{"compound": "BaSn3", "space_group": "P6_3/mmc, hexagonal", "observed": "formation enthalpy = -46.5 kcal/mol (298 K)", "method": "LDA", "formation energy from the elements [eV/atom]": -0.56}
{"compound": "Zr2TiPdSi4", "space_group": "Pm", "method": "LDA", "remark": "doubtful: it includes the strain energy of another functional's geometry", "formation energy from the elements [eV/atom]": -0.73}
{"compound": "Ti2PtNiSi2", "space_group": "Pmn21", "method": "PBEsol", "formation energy from the elements [eV/atom]": -0.99}
{"compound": "Mg2ZnO3", "space_group": "C2/m, monoclinic", "method": "PBE", "formation energy from the elements [eV/atom]": -2.25}
{"compound": "TiRuO4", "space_group": "I4_1md, tetragonal", "method": "PBE", "remark": "doubtful: it includes the strain energy of another functional's geometry", "formation energy from the elements [eV/atom]": -1.97}
{"compound": "Hf2S2SeTe", "space_group": "Pm, monoclinic", "method": "rev-vdW-DF2", "remark": "doubtful: it includes the strain energy of another functional's geometry", "formation energy from the elements [eV/atom]": -1.45}
{"compound": "Zn4TeSSe2", "space_group": "Cm, monoclinic", "method": "r²SCAN", "formation energy from the elements [eV/atom]": -0.78}
{"compound": "InGa5Al2P6Sb2", "space_group": "Fmm2, orthorhombic", "method": "r²SCAN", "formation energy from the elements [eV/atom]": -0.43}
{"compound": "Si8GeC7", "space_group": "Pm", "method": "PBE", "formation energy from the elements [eV/atom]": 0.43}
{"compound": "K2Ga3", "space_group": "I4/mmm, tetragonal", "method": "LDA", "formation energy from the elements [eV/atom]": -0.19}
{"compound": "CuAgAl2S2Se2", "space_group": "P1, triclinic", "method": "PW91", "remark": "doubtful: it includes the strain energy of another functional's geometry", "formation energy from the elements [eV/atom]": -0.72}
{"compound": "Mg3HgZn4S8", "space_group": "R3m, rhombohedral", "method": "optB88-vdW", "remark": "doubtful: it includes the strain energy of another functional's geometry", "formation energy from the elements [eV/atom]": -1.08}
{"compound": "ordered Ge0.7Si0.3", "space_group": "R3m, rhombohedral", "method": "LDA", "remark": "doubtful: it includes the strain energy of another functional's geometry", "formation energy from the elements [eV/atom]": 0.04}
{"compound": "Si6C4SnGe", "space_group": "P1, triclinic", "method": "r²SCAN", "formation energy from the elements [eV/atom]": 0.26}
{"compound": "NaLiGe2Ta2O10", "space_group": "C2", "method": "PBE", "remark": "doubtful: it includes the strain energy of another functional's geometry", "formation energy from the elements [eV/atom]": -2.25}
{"compound": "HfZrTiS6", "space_group": "R3", "system": "sheet, 1 layer", "method": "r2SCAN+D3(BJ)", "formation energy from the elements [eV/atom]": -1.68}
{"compound": "bismuth oxytelluride (Bi2O2Te)", "space_group": "I4/mmm, tetragonal", "method": "PBEsol", "formation energy from the elements [eV/atom]": -0.93}
{"compound": "hafnon (hafnium silicate)", "observed": "formation enthalpy = -2050 kJ/mol (powder, 298 K, drop solution calorimetry)", "method": "PBE", "formation energy from the elements [eV/atom]": -3.14}
{"compound": "Mg2Cd2ZnHg3Te8", "space_group": "Cm, monoclinic", "method": "PBEsol", "formation energy from the elements [eV/atom]": -0.36}
{"compound": "Ni3RuSi8", "space_group": "Pm-3m", "method": "PET-OMat-S (machine-learned potential)", "formation energy from the elements [eV/atom]": -0.37}
{"compound": "zinc-blende Sn0.5Ge0.5", "method": "PBEsol", "formation energy from the elements [eV/atom]": 0.03}
{"compound": "Al2B2P3N", "space_group": "Pm, monoclinic", "method": "SCAN", "remark": "doubtful: it includes the strain energy of another functional's geometry", "formation energy from the elements [eV/atom]": -0.45}
{"compound": "Ta2WRu", "space_group": "P4/mmm, tetragonal", "method": "PBEsol", "formation energy from the elements [eV/atom]": -0.27}
{"compound": "Ga2Sc5InN8", "space_group": "P1, triclinic", "method": "PET-MAD-S 1.6+D3(BJ) (machine-learned potential)", "formation energy from the elements [eV/atom]": -1.44}